Q: What does rev-vdW-DF2 give for TaWSSe3 (P3m1, No. 156) (-1.2% biaxial strain parallel to (11-20))?
A: The volume is 20.5 Å³/atom.

Task: estimate the PBE+D3(BJ) result for WSeTe (Pm).
Answer: volume 22.9 Å³/atom

Task: estimate the LDA result for InGa2AlSe6 (R3) (-2% uniaxial strain along [0001]).
Answer: volume 21.3 Å³/atom

Task: estimate the GGA-PBE result for WSiO4 (I-4m2, No. 119).
Answer: volume 17.6 Å³/atom

Q: What does GGA-PBE give for Mn5SiP3 (C2/c, No. 15)?
A: The volume is 12.8 Å³/atom.

Q: What does MACE-MPA-0 (machine-learned potential) give for Al3Nb3C4 (P3m1, No. 156)?
A: The volume is 12.7 Å³/atom.

Task: estimate the GGA-PBE result for HfSnO4 (Cmmm, No. 65) (-0.8% biaxial strain parallel to (100)).
Answer: volume 12.5 Å³/atom

Q: What does CHGNet 0.3.0 (machine-learned potential) give for HfTiO4 (Pmmm) (-3.6% uniaxial strain along [100])?
A: The volume is 11.6 Å³/atom.

Q: What does GGA-PBE give for In2AlP3 (P3m1, No. 156) (under uniaxial strain of +1.6% in the [0001] direction)?
A: The volume is 24.6 Å³/atom.

Q: What does LDA give for CdSnO2 (P4mm)?
A: The volume is 16.1 Å³/atom.

Q: What does GGA-PBEsol give for TaSiC2 (P63mc)?
A: The volume is 12.1 Å³/atom.

Q: What does PET-OMat-S (machine-learned potential) give for NiZnAl2 (P21/m, No. 11)?
A: The volume is 14.2 Å³/atom.

Task: estimate the GGA-PBEsol result for In2GaSb3 (P3m1, No. 156).
Answer: volume 32.6 Å³/atom

Q: What does SevenNet-0 (machine-learned potential) give for In2Bi (P6/mmm, No. 191)?
A: The volume is 29.4 Å³/atom.

Task: estimate the GGA-PBEsol result for ordered Zr0.5Ti0.5N (C2/m, No. 12).
Answer: volume 10.6 Å³/atom

Q: What does MACE-MPA-0+D3(BJ) (machine-learned potential) give for CuSbBr4 (P2/m, No. 10)?
A: The volume is 28.4 Å³/atom.

Q: What does LDA give for TiMoVN3 (Imm2, No. 44) (P = 9 GPa)?
A: The volume is 8.9 Å³/atom.

Task: estimate the PBE+D3(BJ) result for VReSe4 (P-6m2, No. 187).
Answer: volume 19.0 Å³/atom

Experimentally, TaB2 (P6/mmm) has a volume of 8.90 Å³/atom (diffraction).
Q: What does LDA give for AlB2-type TaB2?
A: The volume is 8.8 Å³/atom.

Experiment gives HfN (Fm-3m) a volume of 11.53 Å³/atom (diffraction).
Task: estimate the GGA-PBE result for rock-salt HfN (Fm-3m).
Answer: volume 11.5 Å³/atom

Task: estimate the LDA result for GeSb2Te4 (R-3m, No. 166).
Answer: volume 28.8 Å³/atom

Q: What does PET-OMat-S (machine-learned potential) give for YSc3In3N7 (I4mm, No. 107)?
A: The volume is 12.7 Å³/atom.

Task: estimate the PET-MAD-S 1.6 (machine-learned potential) result for Ag2CuSn (Pm, No. 6) (under uniaxial strain of +1.6% in the [010] direction).
Answer: volume 17.4 Å³/atom

Task: estimate the rigid-ion Morse (force field) result for spinel Ni2GeO4 (+0.75% biaxial strain parallel to (001)).
Answer: volume 10.2 Å³/atom

Q: What does GGA-PBEsol give for Mo2CuNiAl8 (P4/mmm, No. 123) (-1.2% biaxial strain parallel to (100))?
A: The volume is 16.9 Å³/atom.

Q: What does GGA-PBE give for Ca3In (Fm-3m) (+0.75% biaxial strain in the (111) plane)?
A: The volume is 33.2 Å³/atom.

Task: estimate the PET-MAD-S 1.6 (machine-learned potential) result for ZrMo3N4 (P-3m1, No. 164) (P3m1-ordered, unlike-pair fraction 12%).
Answer: volume 10.6 Å³/atom

Q: What does PET-MAD-S 1.6 (machine-learned potential) give for Hf4Al2CN (P-3m1)?
A: The volume is 16.0 Å³/atom.

Q: What does PET-MAD-S 1.6 (machine-learned potential) give for CsGeI2Br (P4/mmm, No. 123)?
A: The volume is 39.2 Å³/atom.

Task: estimate the PET-MAD-S 1.6 (machine-learned potential) result for TaO2F (P4/mmm, No. 123).
Answer: volume 15.1 Å³/atom

Task: estimate the PET-OMat-S (machine-learned potential) result for Cs2PbHgBr6 (P4/mmm, No. 123) (P = 1.5 GPa).
Answer: volume 37.5 Å³/atom

Task: estimate the PET-OMat-S (machine-learned potential) result for ordered Hf0.5Zr0.5N (P-6m2, No. 187) (-1.6% biaxial strain parallel to (0001)).
Answer: volume 11.7 Å³/atom